Simulation summary

SrMnO3 [R-3c] was studied in MS-B86bl (remark: not the ground state), where its largest on-site spin moment equals 2.686 μ_B. In experiments on SrMnO3 (Pm-3m), the ordered moment is 2.6 μB (for Mn, 77 K, neutron diffraction).

Fe₂P₂O₇ [P2₁/c, #14] was studied in HSE06, where its largest on-site spin moment equals 3.618 μ_B.